DFT results

Calculations on the (11-20) surface of SiGe3 (space group P3m1) (8.0 Å film, hydrogen-capped) with r²SCAN yield an E_vac − E_CBM of 3.24 eV.
Calculations on the (1 0 0) face of TaVP2 (space group Imm2, #44) (9.7 Å thick layer) with PET-OMat-S (machine-learned potential) yield a surface energy σ of 2.54 J/m^2.
Calculations on a 2D sheet of GeSb2SeTe3 (space group R3m, #160) (1-layer slab) with LDA (remark: doubtful) yield an E_vac − E_CBM of 4.28 eV.
With PBEsol, we obtain for In2GaAl2As5 (space group Cm) an a-axis lattice constant of 7.149 angstrom, a b lattice parameter of 4.128 angstrom and a c of 17.07 angstrom.
With HSE06@PBE, we obtain for a 2D sheet of Sb2Te2Se a calculated energy band gap of 1.32 eV.
Calculations on the (001) surface of rock-salt SnSe (space group Fm-3m) (15.1 Å film) with RPBE yield a surface energy σ of 0.15 J/m^2.
With PET-OMat-S (machine-learned potential), we obtain for the (11-20) face of Pb2SSe (space group R-3m, #166) (4.2 Å thick layer) a surface energy σ of 0.18 J/m^2.
With PBE, we obtain for the (1 1 0) face of tiemannite (mercury selenide) (15.5 Å thick layer) a surface energy σ of 0.14 J/m^2.
With PBE, we obtain for the (1 1 0) face of FeCoPd2 (space group Pmmm, #47) (8.8 Å thick layer) a mean nearest-neighbour distance of 2.542 angstrom, a z_max − z_min of the slab's atomic positions of 6.636 angstrom and a minimum nearest-neighbour distance of 2.420 angstrom.
Calculations on the (0 1 0) face of ScIn2Cu3O6 (space group C2/m, #12) (9.8 Å thick layer) with MACE-MPA-0 (machine-learned potential) yield a surface energy σ of 0.86 J/m^2.
Calculations on the (10-11) face of rhombohedral cadmium titanate (4.3 Å thick layer) with r²SCAN yield an ionization potential of 6.08 eV.
With r2SCAN+D3(BJ), we obtain for a 2D sheet of SnSSe (space group Cm, #8) (number of layers: 2) a cleavage energy of 0.29 J/m^2.
Calculations on ilmenite TiFeO3 with PBE yield a near-Fermi-level density of states (DOS, window half-width ≈ 0.4 eV) of 0.420 states/eV per atom, a spin polarization around the Fermi energy of -99.81 % and a largest local magnetic moment (spin contribution) of 3.576 μB. Experimentally, TiFeO3 (R-3) has an ordered moment of 4 μB (ilmenite, for Fe).
With PBEsol, we obtain for the (0 1 0) face of InGaSb2 (space group Cm, #8) (5.7 Å thick layer) a mean nearest-neighbour distance of 2.908 angstrom, a z_max − z_min of the slab's atomic positions of 3.558 angstrom and a minimum nearest-neighbour distance of 2.868 angstrom.
Calculations on KRbTa2O6 (space group C2/m, #12) with SevenNet-l3i5 (machine-learned potential) yield a B0 of 65 GPa.
With PBE+D3, we obtain for the (11-20) face of AgCuCl2 (space group P3m1, #156) (7.9 Å thick layer) (remark: doubtful: it includes the strain energy of another functional's geometry) a surface energy σ of 0.22 J/m^2.
With r²SCAN, we obtain for a neutral vacant molybdenum site in MoSi4C5 (space group P3m1, #156) (40-site supercell) (remark: doubtful: the average over energy may be far from the value at the Fermi level itself, and can even change the other way) a near-Fermi-level density of states (DOS, window half-width ≈ 0.4 eV) of 0.161 states/eV per atom.
Calculations on InGaSe2 (space group P-3m1) with r2SCAN+D3(BJ)+SOC yield a hole effective mass (harmonic mean over directions) of 0.215 m_e.
With PBE, we obtain for Li2MgAg4Zn (space group R-3m) an a-axis lattice constant of 4.546 angstrom, a c of 22.30 angstrom, a density ρ of 6.676 g/cc, a mean nearest-neighbour distance of 2.732 angstrom and a minimum nearest-neighbour distance of 2.708 angstrom.
Calculations on the (10-10) surface of Ga3Sc2AlN6 (space group P31m) (14.8 Å film) with PBE yield an E_vac − E_CBM of 2.17 eV.
With rev-vdW-DF2, we obtain for SnSb2Te4 (space group R-3m, #166) a formation energy from the elements of -0.18 eV/atom. Measurements on it find a formation enthalpy of -143.6 kJ/mol (powder, 298 K, EMF of concentration cells).
With PBEsol, we obtain for a neutral Cu vacancy in CaCuO2 (space group P4/mmm) (32-atom cell) a near-Fermi-level density of states (DOS, window half-width ≈ 0.4 eV) of 0.213 states/eV per atom.
Calculations on a phosphorus-for-carbon substitution (site 6 of 6) in GeSi5C6 (space group P3m1, #156) (substitution level 1/24) with PBEsol0 (remark: doubtful) yield a total spin moment per cell of 0.500 μB and a largest local magnetic moment (spin contribution) of 0.008 μB.
Calculations on a silicon-for-indium substitution in α-copper indium diselenide (substitution level 1/8) with r²SCAN yield a ΔE_sub of 2.01 eV.